First-principles data

Formula, Symmetry, Theory, V/N [Å3/atom], measured
cubic Li3AgH, #221, r²SCAN, 12.9, -
rhombohedral RbBa2YS4, #166, r²SCAN, 31.1, -
Cu2OF2, C2/c, r²SCAN, 11.1, -
monoclinic Ta2MoH2, #12, GGA-PBEsol, 11.1, -
cubic RbTlBr3, #225, r²SCAN+rVV10, 38.1, -
α-gallium(III) oxide, #167, r²SCAN+rVV10, 9.6, "Ga2O3 (C2/m): volume 10.44 Å³/atom (273 K, diffraction)"
trigonal SrGaGeH, #156, r²SCAN, 19.2, -
LaHfNS2, Pnma, r²SCAN, 19.6, -
rhombohedral InPaO4, #166, r²SCAN, 12.5, -
cubic LiCa4B3N6, #229, r²SCAN, 12.7, volume 12.86 Å³/atom (diffraction)
LiSCN, C2/m, r²SCAN, 16.9, -
tetragonal RbLiO, #129, r²SCAN, 19.7, RbLiO (Pnma): volume 17.11 Å³/atom (diffraction)
hexagonal LuRh3Be2, #191, r²SCAN, 13.8, -
Ca2NiRhN2, Pmmm, r²SCAN, 15.4, -
tetragonal Re2Al3Ge, #99, GGA-PBE, 14.6, -
hexagonal LiBaP, #187, r²SCAN+rVV10, 25.1, -
ThCI, C2/m, r²SCAN+rVV10, 26.7, -
rhombohedral Zr3B2N2, #166, r²SCAN, 11.3, -
Na2PdH5, P4/mmm, GGA-PBEsol, 11.6, -
ZrVO3(PO4), R-3, r²SCAN, 15.6, -
orthorhombic SrZn(CN2)2, #63, r²SCAN, 14.3, -
tetragonal Mg7Pd3, #127, r²SCAN, 19.1, -
orthorhombic NaBiSn2Te4, #65, r²SCAN+rVV10, 31.9, -
cubic Os2ZrAl, #225, GGA-PBE, 15.8, -
SrNiZnSi, Cmcm, r²SCAN, 19.3, -
rhombohedral SrSn2As2, #166, r²SCAN+rVV10, 27.5, volume 27.27 Å³/atom (diffraction)
K3Be2F7, P21/c, r²SCAN+rVV10, 15.5, -
orthorhombic ScThB2N2, #38, r²SCAN, 12.0, -
Y3Rh2B14, P2/m, r²SCAN, 10.1, -
orthorhombic ScNbB4, #63, r²SCAN, 9.5, -
cubic Zn(NO3)2 (zinc nitrate), #205, r²SCAN, 11.7, -
B19 MgCd, -, r²SCAN, 20.9, volume 21.31 Å³/atom (diffraction)